First-principles data

Q: What does DFT-PBEsol give for chalcopyrite CuAlSe2?
A: The volume per atom is 21 Å³/atom.
Experimentally, it has a volume of 21.54 Å³/atom (diffraction).

Q: What does PET-MAD-S 1.6 (machine-learned potential) give for RhGaS (space group Pmn21, #31)?
A: The volume per atom is 16 Å³/atom.

Task: estimate the optB86b-vdW result for Pt3Al (space group I4/mcm, #140).
Answer: volume per atom 15 Å³/atom

Task: estimate the PET-MAD-S 1.6+D3(BJ) (machine-learned potential) result for InAlGa2TeSe3 (space group Cm, #8) (ε_biax = +0.8% in the (100) plane).
Answer: volume per atom 28 Å³/atom